DFT results

| formula | symmetry | system | method | remark | incompressibility [GPa] | measured |
|---|---|---|---|---|---|---|
| Ge1 Ni3 Pd1 Si3 | R3 | - | SevenNet-0 (machine-learned potential) | - | 161 | - |
| Ca1 I4 Tl2 | C2/m | - | DFT-PBEsol | - | 12 | - |
| Au1 Ba4 Pt1 | C2/m | - | PET-OMat-S (machine-learned potential) | - | 12 | - |
| Ge1 P1 Zr3 | Cmcm | - | DFT-r2SCAN | - | 124 | - |
| Mg5 S1 Se4 | Immm | - | MACE-MPA-0 (machine-learned potential) | - | 63 | - |
| Pd1 Ru3 Zr8 | P4/mmm | - | PET-OMat-S (machine-learned potential) | - | 128 | - |
| B1 C2 Sc2 Ta2 | P1 | - | SevenNet-0 (machine-learned potential) | - | 136 | - |
| Bi1 S1 Te1 Tl1 | R3m | - | DFT-PBEsol | - | 39 | - |
| Au3 V1 | Pm-3m | in the VPt3 lattice | DFT-r2SCAN | doubtful | 301 | - |
| tantalum monoboride | Pnma | - | DFT-r2SCAN | - | 301 | TaB (Cmcm): bulk modulus = 302 GPa (compression measurement) |
| Cd1 Hg2 Se1 Te2 | P3m1 | - | vdW-DF3-opt2 | - | 41 | - |
| Au2 La1 Zn2 | I4/mmm | - | DFT-PBEsol | - | 97 | - |
| Co1 Cu1 Ti1 Zn1 | F-43m | - | DFT-r2SCAN | - | 148 | - |
| La2 Ni2 O7 | Fd-3m | - | DFT-PBEsol | - | 177 | - |
| As1 C1 Mo3 | Cmcm | - | DFT-r2SCAN | - | 221 | - |
| C1 F1 I3 | Pnma | - | PET-MAD-S 1.6+D3(BJ) (machine-learned potential) | - | 10 | - |
| Co1 Pd4 Ru1 Si3 | Amm2 | - | MACE-MPA-0 (machine-learned potential) | - | 194 | - |
| La4 Ni3 O10 Pd1 | P-1 | - | PET-OMat-S (machine-learned potential) | - | 124 | - |
| In3 Sb1 Se6 | P2_1/m | - | SevenNet-l3i5+D3(BJ) (machine-learned potential) | - | 31 | - |
| L12 Mn3Ge | Pm-3m | - | PET-OMat-S (machine-learned potential) | - | 165 | Mn3Ge (hexagonal, P63/mmc): bulk modulus = 66 GPa (resonant ultrasound spectroscopy) |
| MgHf3N4 | Pm-3m | - | DFT-PBEsol | - | 259 | - |
| Au2 Ba4 Bi1 P1 | Pmmm | - | DFT-r2SCAN | - | 37 | - |
| Co2 Mn1 Ni1 | I-4m2 | - | PET-OMat-S (machine-learned potential) | - | 131 | - |
| Cd4 O5 Zn1 | I4 | - | MACE-MPA-0 (machine-learned potential) | - | 121 | - |